DFT results

compound; symmetry; case; method; remark; result; measured
Ni4Mg3Si3; Pm; -; SevenNet-0 (machine-learned potential); -; formation energy -0.39 eV/atom; -
La2FeVS6; Fm-3m; -; RPBE; -; "density of states within about 0.2 eV of the Fermi level 0.890 states/eV per atom; spin polarisation near the Fermi level 14.42 %; largest spin moment on one atom 2.156 μB"; -
W3S5Te; -; isolated sheet, biaxial strain ε∥ = +0.75%; PBEsol; -; "energy relative to the unstrained cell 1.555 meV/atom; mean in-plane stress, positive in tension 1.243 N/m"; -
ZrGa2-type TiAl2; -; -; LDA; -; density of states within about 0.2 eV of the Fermi level 0.433 states/eV per atom; -
SnCdGe2N4; Cm; -; PBEsol; -; formation energy 0.08 eV/atom; -
W2Mo5N7; P-6m2; +2% biaxial strain in the (0001) plane; PBEsol; -; "density of states within about 0.4 eV of the Fermi level 0.566 states/eV per atom; energy relative to the unstrained cell 16.97 meV/atom; mean in-plane stress, positive in tension 13.28 GPa"; -
marcasite-type RuAs2; Pnnm; +3% biaxial strain in the (001) plane, other dimensions held; PBE; doubtful; hole mass (harmonic mean over directions) 1.042 m_e; -
CdMgV2O7; C2; -; PBEsol; doubtful; hole mass (harmonic mean over directions) 2.311 m_e; -
WMn; Cmmm; [100], [001] shear strain component = +1.12%; PBE; -; "mean distance to the nearest neighbour 2.569 Å; shortest distance from Mn to its first shell of neighbours 2.569 Å; longest distance from Mn to its first shell of neighbours 3.137 Å"; -
Cd3In2SiO8; Cm; -; PBE; -; formation energy -1.32 eV/atom; -
WTe3O12; Pmm2; -; rev-vdW-DF2; doubtful; density of states within about 0.4 eV of the Fermi level 0.218 states/eV per atom; -
CoPtNi2; Cmmm; -; RPBE; doubtful: it includes the strain energy of another functional's geometry; formation energy 0.00 eV/atom; -
WS3; P6/mmm; -; rSCAN; -; density of states within about 0.4 eV of the Fermi level 0.513 states/eV per atom; -
Pd2TeSe3; P21; biaxial ε∥ = -2.25%, (010) plane; PBEsol; -; volume 20.2 Å³/atom; -
Zr2SeTe3; P3m1; under 6 GPa pressure; rev-vdW-DF2; -; density of states within about 0.2 eV of the Fermi level 0.450 states/eV per atom; -
TiO2-II; Pbcn; biaxial ε∥ = -2.4%, (010) plane; PET-OMat-S (machine-learned potential); -; volume 10.3 Å³/atom; unstrained TiO2 (P42/mnm): volume = 10.39 Å³/atom (300 K, diffraction)
YS; Fm-3m; same cell size and shape as LaS; PET-MAD-S 1.6 (machine-learned potential); -; "shear modulus (Hill average) 31.89 GPa; Young's modulus (Hill average) 76.18 GPa; elastic constant C11 92.30 GPa; elastic constant C12 16.17 GPa; elastic constant C44 28.33 GPa; Poisson's ratio (Hill average) 0.194"; "YS (Fm-3m): shear modulus = 48.9 GPa (from the elastic constants, on a single crystal); unstrained YS (Fm-3m): Young's modulus = 125.5 GPa (single crystal, isotropic average of ultrasonic single-crystal elastic constants), C11 = 250 GPa, C12 = 20 GPa, C44 = 30 GPa; unstrained YS (NaCl type, Fm-3m): Poisson's ratio = 0.284 (polycrystal)"
BaCu2O2; I41/amd; biaxial ε∥ = -4.5%, (100) plane; mBJ; -; hole mass (harmonic mean over directions) 1.021 m_e; -
Mn3SSe2; C2/m; (010) in-plane biaxial strain of +4.5%, no out-of-plane cell relaxation; MACE-MPA-0 (machine-learned potential); -; "energy relative to the unstrained cell 30.85 meV/atom; mean in-plane stress, positive in tension 5.411 GPa"; -
alpha-Pt2Si; -; biaxial ε∥ = +0.8%, (110) plane; PBE; -; volume 16.0 Å³/atom; unstrained Pt2Si (I4/mmm): volume = 15.49 Å³/atom (diffraction)
KBr; Pm-3m; at 8 GPa; LDA; without LO-TO splitting; highest zone-center phonon frequency 173 cm-1; KBr (Fm-3m): highest zone-centre phonon = 115 cm⁻¹ (film, far-infrared transmission)
Ga2AlP3; I-4m2; biaxial ε∥ = -1.5%, (001) plane; PBEsol; without LO-TO splitting; highest zone-center phonon frequency 456 cm-1; -
CdMnSeTe; Cm; -; SevenNet-l3i5 (machine-learned potential); -; lowest optical phonon at the zone centre (negative if imaginary) 27.24 cm⁻¹; -
HgCdSeTe; P4/mmm; -; LDA; -; "density of states within about 0.2 eV of the Fermi level 0.373 states/eV per atom; shear modulus (Hill average) 28.11 GPa; Young's modulus (Hill average) 74.33 GPa; elastic constant C11 106.5 GPa; elastic constant C12 62.51 GPa; elastic constant C13 42.16 GPa"; -